First-principles data

Ge1 Si1 V1 (F222, No. 22) by PET-OMat-S (machine-learned potential) → shear modulus (Hill average) 112.8 GPa, Young's modulus (Hill average) 271.9 GPa, Poisson's ratio (Hill average) 0.206, longitudinal speed of sound in a polycrystal 7.077 km/s, transverse speed of sound in a polycrystal 4.307 km/s, elastic Debye temperature 590.4 K
Si-II, -1.2% uniaxial deformation along [110] by PET-OMAD-S (machine-learned potential) → volume 15 Å³/atom; vs lab value: unstrained Si (Fd-3m): volume = 20.02 Å³/atom (298 K, diffraction)
Cd3 Hg1 Te6 Zn2 (P3m1, No. 156), pressurized to 4.5 GPa by SCAN → hole mass (harmonic mean over directions) 0.173 m_e
Ni1 Te1 (R3̄m, No. 166) by rev-vdW-DF2 → energy of formation -0.2 eV/atom; vs lab value: Ni1 Te1 (NiAs type, P63/mmc): formation enthalpy = -8.52 kcal/mol, or -0.185 eV/atom (298 K)